First-principles data

DD-PBE0 predicts that NaLiRaSnSe4 (I-4) (ε_[001] = +3.6%, uniaxial) has a theoretical smallest direct gap of 3.355 eV.

HSE06 predicts that Li4TiS4 (I-42m) has a theoretical smallest direct gap of 3.977 eV.

GLLB-SC predicts that PbCd2ZnSe4 (Pm) (-1.2% biaxial strain in the (001) plane) has a theoretical smallest direct gap of 2.015 eV.

LDA gives HfZrPtS6 (P3m1) a theoretical smallest direct gap of 1.035 eV.

AM05 gives LaAlWO6 (P312) a theoretical smallest direct gap of 3.030 eV.

DD-PBE0 predicts that MgGa2TiO6 (R3) has a theoretical smallest direct gap of 5.803 eV.

HSE06 gives ScAuS2 (R3m) a theoretical smallest direct gap of 2.305 eV.

HSE06 predicts that Ba2OTe (P4/nmm) has a theoretical smallest direct gap of 2.660 eV. In the lab, Ba2OTe (P4/nmm) shows a band gap of 2.93 eV (single crystal, optical absorption edge).